## rutile tungsten dioxide, (001) biaxial strain, ε = +3%
revPBE results
DOS within ~0.2 eV of E<sub>F</sub>: 0.230 states/eV per atom

## cubic perovskite STO, at p = 20 GPa
GW (G₀W₀@PBE) results
theoretical direct band gap: 3.851 eV
expt.: SrTiO3 (cubic perovskite, Pm-3m) at ambient pressure: smallest direct gap 3.77 eV (single crystal, 300 K, spectroscopic ellipsometry)

## FeSe (iron(II) selenide), 2D sheet
SevenNet-l3i5 (machine-learned potential) results
remark: without LO-TO splitting
highest-frequency Γ mode without LO–TO splitting: 313 cm^-1

## InGaScAlS<sub>6</sub> (R3)
SevenNet-0 (machine-learned potential) results
elastic constant C<sub>44</sub>: 21.43 GPa

## NiO (nickel(II) oxide) (P6<sub>3</sub>/mmc)
PET-OMat-S (machine-learned potential) results
average volume per atom: 9.5 Å³/atom
expt.: NiO (Fm-3m): volume 9.11 Å³/atom (diffraction)

## Ga<sub>4</sub>Al<sub>2</sub>N<sub>3</sub>P<sub>3</sub> (P3m1), at p = 6 GPa
PBEsol results
volume change: -4.643 %

## AlPb<sub>2</sub>TaO<sub>6</sub> (Fm-3m)
rSCAN results
conduction-band effective mass: 0.28 m_e

## Sr2ZrTiO6 (Amm2)
MACE-MPA-0+D3(BJ) (machine-learned potential) results
K<sub>0</sub>: 134 GPa

## NbSiC<sub>2</sub> (P6<sub>3</sub>mc)
r²SCAN results
average volume per atom: 12.3 Å³/atom

## ZnSnSi2O7 (C2)
PBEsol results
lowest zone-center optical phonon frequency (negative if imaginary): 41.25 cm^-1

## LaYTe<sub>6</sub>, 2D sheet, ε<sub>biax</sub> = +0.75% in plane
WC results
DOS within ~0.2 eV of E<sub>F</sub>: 0.271 states/eV per atom

## Al2GeSiO7 (Cm)
mBJ results
theoretical direct band gap: 5.340 eV

## HfTaO<sub>4</sub> (I-4m2), at p = 12 GPa
r²SCAN results
theoretical energy gap: 0.00 eV

## Lu<sub>3</sub>In<sub>2</sub>As<sub>5</sub> (C2/m)
SevenNet-l3i5 (machine-learned potential) results
K<sub>0</sub>: 70 GPa

## WC-type niobium nitride (P-6m2), (0001) biaxial strain, ε = -4.5%
PBEsol results
DOS within ~0.2 eV of E<sub>F</sub>: 0.095 states/eV per atom
strain energy per atom: 115.7 meV/atom
half-trace of the in-plane stress tensor (compression negative): -41.20 GPa

## WCu (P4/nmm)
PBEsol results
DOS within ~0.2 eV of E<sub>F</sub>: 0.559 states/eV per atom
mean Fermi velocity ⟨v<sub>F</sub>⟩: 4.125 10⁵ m/s

## MoSeTe (P-6m2), -3% biaxial strain parallel to (0001), zero out-of-plane strain
LDA results
theoretical direct band gap: 0.786 eV

## Sn<sub>2</sub>GeSiO<sub>8</sub> (P2/m)
MACE-MPA-0 (machine-learned potential) results
lowest zone-center optical phonon frequency (negative if imaginary): 125.9 cm^-1

## InGa5Al2N8 (P-42m)
PBE results
remark: doubtful: it includes the strain energy of another functional's geometry
formation energy from the elements: -0.71 eV atom⁻¹

## LiFePO<sub>4</sub> (LFP) (Pnma), (100) biaxial strain, ε = +0.8%
PET-OMat-S (machine-learned potential) results
remark: not the ground state
strain energy per atom: 0.648 meV/atom
half-trace of the in-plane stress tensor (compression negative): 1.192 GPa

## SrZrPd2P2 (R3m)
vdW-DF results
DOS within ~0.2 eV of E<sub>F</sub>: 0.135 states/eV per atom

## WSSe (P-3m1), -1% uniaxial deformation along [11-20]
PBE+D3(BJ) results
mean ε<sub>trans</sub>: 0.163 %

## BN (boron nitride) (P-6m2)
rev-vdW-DF2 results
elastic constant C<sub>33</sub>: 36.56 GPa
elastic constant C<sub>44</sub>: 6.22 GPa
ν<sub>H</sub>: 0.220
expt.: BN (cubic, F-43m): Poisson's ratio 0.121 (298 K, isotropic aggregate average from single-crystal elastic constants)

## InGaAl2O6 (R3, rhombohedral)
PW91 results
remark: doubtful: it includes the strain energy of another functional's geometry
formation energy from the elements: -2.34 eV atom⁻¹

## K<sub>4</sub>Na<sub>4</sub>SiGe<sub>3</sub>As<sub>8</sub> (C2)
PBE results
remark: doubtful: the k-points may have missed a band edge, or a crossing of bands
conduction-band effective mass: 0.15 m_e

## fluorite-type lanthanum dihydride, +1.5% uniaxial deformation along [001]
PBE results
average volume per atom: 15.2 Å³/atom
expt.: unstrained LaH2 (Fm-3m): volume 15.09 Å³/atom (diffraction)

## Ge<sub>7</sub>Si<sub>5</sub> (Cm), strained +1.5% in shear between [001] and [010]
MACE-MPA-0 (machine-learned potential) results
strain energy per atom: 0.695 meV/atom
shearing stress (τ): 0.671 GPa

## cubic silver tantalate
PBEsol results
cell parameter a: 3.958 Å
density: 9.023 g cm⁻³
mean distance to the closest neighbouring atom: 2.143 Å
shortest bond length from O to its first coordination sphere: 1.979 Å
maximum first-shell O–neighbour separation r<sub>max</sub>: 1.979 Å
expt.: AgTaO3 (perovskite type): density 9.244 g/cm³ (X-ray cell volume)

## B<sub>2</sub>NP (P3m1)
r2SCAN+D3(BJ) results
formation energy from the elements: -0.03 eV atom⁻¹

## WMo<sub>2</sub>S<sub>6</sub> (Cm), (001) biaxial strain, ε = -1.5%
PBE+D3(BJ) results
directional harmonic mean hole mass ⟨1/m<sub>h</sub>*⟩⁻¹: 0.819 m_e
strain energy per atom: 7.490 meV/atom
half-trace of the in-plane stress tensor (compression negative): -4.531 GPa

## MnHg<sub>2</sub>Te<sub>3</sub> (Cm)
LDA results
shortest bond length from Mn to its first coordination sphere: 2.610 Å
maximum first-shell Mn–neighbour separation r<sub>max</sub>: 2.663 Å

## LaBiAl<sub>2</sub>O<sub>6</sub> (I-42m), -0.5% uniaxial deformation along [001]
r²SCAN results
cell parameter a: 5.333 Å
c-axis lattice parameter: 7.578 Å
density: 7.670 g cm⁻³
mean distance to the closest neighbouring atom: 2.017 Å
shortest bond length from La to its first coordination sphere: 2.510 Å
maximum first-shell La–neighbour separation r<sub>max</sub>: 2.854 Å